Calculations on MnRuO4 (Cmmm, orthorhombic) with GGA-PBE (remark: doubtful) yield an energy of formation of -1.36 eV/atom.
Calculations on Ti3B2Si (P6_3/mmc, hexagonal) with AM05 (remark: doubtful: it includes the strain energy of another functional's geometry) yield an energy of formation of -0.47 eV/atom.
Calculations on Sn2SeTe (R-3m, rhombohedral) with GGA-PBE yield an energy of formation of -0.35 eV/atom.
Calculations on GaIn2As3 (P3m1, trigonal) with PW91 (remark: doubtful: it includes the strain energy of another functional's geometry) yield an energy of formation of -0.26 eV/atom.
With GGA-PBEsol, we obtain for VHfS4 (P-4m2, tetragonal) an energy of formation of -0.91 eV/atom.
Measurements on AsI3 (R-3) find a formation enthalpy of -13.6 kcal/mol (298 K). With PBE+D3(BJ), we obtain for arsenic triiodide (P-31m, trigonal) an energy of formation of -0.52 eV/atom.
With PBE+D2, we obtain for Mn2CaTe3 (P-3m1, trigonal) (remark: not the ground state; doubtful: it includes the strain energy of another functional's geometry) an energy of formation of -0.56 eV/atom.
Calculations on PbVCSn (P3m1, trigonal) with PET-OMat-S (machine-learned potential) yield an energy of formation of 0.73 eV/atom.
Calculations on RbKS3 (Cmc21) with r2SCAN meta-GGA yield an energy of formation of -0.98 eV/atom.
With revPBE, we obtain for MoNbN2 (Cm, monoclinic) (remark: doubtful: it includes the strain energy of another functional's geometry) an energy of formation of -0.76 eV/atom.
Calculations on PdSeS (P2_1/c, monoclinic) with DFT-LDA (remark: doubtful: it includes the strain energy of another functional's geometry) yield an energy of formation of -0.32 eV/atom.
With revPBE+D3(BJ), we obtain for InLiCs2Br6 (P4/mmm, tetragonal) an energy of formation of -1.63 eV/atom.
Calculations on InSc2N3 (P-3m1, trigonal) with GGA-PBE (remark: doubtful: it includes the strain energy of another functional's geometry) yield an energy of formation of -1.13 eV/atom.
With GGA-PBE, we obtain for AgCo (Pm-3m, cubic) an energy of formation of 0.55 eV/atom.
Calculations on GeCuPF (P4/mmm, tetragonal) with SCAN (remark: doubtful: it includes the strain energy of another functional's geometry) yield an energy of formation of -0.57 eV/atom.
Experimentally, SiO2 (P3221) has a formation enthalpy of -910.9 kJ/mol (298 K, Kubaschewski thermochemical tables). With GGA-PBE, we obtain for α-quartz silica (P3_221, trigonal) (remark: doubtful: it includes the strain energy of another functional's geometry) an energy of formation of -2.79 eV/atom.
With GGA-PBE, we obtain for chromium(II,III) fluoride (C2/c, monoclinic) (spins ferromagnetic) an energy of formation of -2.46 eV/atom.
With TPSS, we obtain for Al2S2Te (I4_1md, tetragonal) an energy of formation of -0.91 eV/atom.
Calculations on Sn2SrPbO6 (Fm-3m, cubic) with r2SCAN meta-GGA yield an energy of formation of -2.00 eV/atom.
With GGA-PBE, we obtain for Sn2Cu3Pd3 (R3m, rhombohedral) an energy of formation of -0.25 eV/atom.
With SevenNet-l3i5 (machine-learned potential), we obtain for SnMg4Ge (P4/mmm, tetragonal) an energy of formation of -0.22 eV/atom.
With r2SCAN meta-GGA, we obtain for TiHfSr2O6 (Amm2, orthorhombic) an energy of formation of -3.60 eV/atom.
With GGA-PBE, we obtain for Co2Pd (P-3m1) an energy of formation of 0.08 eV/atom.
Calculations on NbSiC2 (P3m1) (P3m1 order with 12% unlike pairs) with GGA-PBEsol yield an energy of formation of -0.02 eV/atom.
With SevenNet-l3i5 (machine-learned potential), we obtain for NaBiZr2O6 (Pmm2) an energy of formation of -2.52 eV/atom.
With PET-OMat-S (machine-learned potential), we obtain for NaInTe2 (I4/mcm) an energy of formation of -0.59 eV/atom.
Calculations on Sn4Pt (Ccce, orthorhombic) with GGA-PBE yield an energy of formation of -0.28 eV/atom.
With GGA-PBE, we obtain for TiZrBa2O6 (P4/mmm, tetragonal) (started as P4/mmm) an energy of formation of -3.21 eV/atom.
With GGA-PBE, we obtain for NiCoO2 (R-3m) (remark: doubtful: it includes the strain energy of another functional's geometry) an energy of formation of -0.84 eV/atom.
With vdW-DF2, we obtain for InSn3Ni3 (Cm, monoclinic) an energy of formation of 0.04 eV/atom.
Calculations on VAsF (Cmmm, orthorhombic) with r2SCAN meta-GGA (remark: doubtful: it includes the strain energy of another functional's geometry) yield an energy of formation of -1.43 eV/atom.
When SiC (P63mc) is measured, the formation enthalpy is -65.2 kJ/mol (6H, 298 K). With PET-OMAD-S (machine-learned potential), we obtain for 6H-silicon carbide (P6_3mc, hexagonal) (started as P63mc (form 2)) an energy of formation of -0.27 eV/atom.